## KBa3Nb4O12 in P4/mmm, point defect Cl_O (site 3 of 3), substitution level 1/24
DFT (r2SCAN) results
near-Fermi-level density of states (DOS, window half-width ≈ 0.4 eV): 0.251 states/eV per atom

## YAuAgIn in F-43m, (110) surface, slab thickness = 9.7 Å
hybrid DFT (HSE06) results
near-Fermi-level density of states (DOS, window half-width ≈ 0.2 eV): 0.421 states/eV per atom

## In3Al3N2As4 in P3m1, neutral In vacancy (next to 4 As), 36-atom cell
hybrid DFT (HSE06) results
near-Fermi-level density of states (DOS, window half-width ≈ 0.4 eV): 0.173 states/eV per atom

## CaYAgS3 in C2/m, point defect Se_S (next to 4 Ag and 2 Y), substitution level 1/18
DFT (PBEsol) results
remark: doubtful: it relaxed to a cell whose proportions differ from the given one's by over 8%
calculated largest spacing between adjacent energy levels near the Fermi level: 0.422 eV
calculated energy gap between occupied and unoccupied states: 0.422 eV

## guanajuatite (Bi2Se3)
DFT (r2SCAN) results
atomic volume: 29.7 Å³ per atom
experimental value: volume 28.11 Å³/atom (diffraction)

## FrRb2Br3 in P-3m1, (10-10) surface, 12.8 Å film
DFT (r2SCAN) results
surface energy: 0.31 J m-2

## Ba3Ga2Si2 in Immm, neutral Ar interstitial, 35-atom cell
r2SCAN+SOC results
near-Fermi-level density of states (DOS, window half-width ≈ 0.4 eV): 0.381 states/eV per atom

## SiGe in R3, point defect V_Ge× (site 1 of 4), 48-atom supercell
DFT (r2SCAN) results
mean outward relaxation of the nearest neighbours around the defect: -0.260 angstrom
largest atomic shift in the host crystal: 0.289 angstrom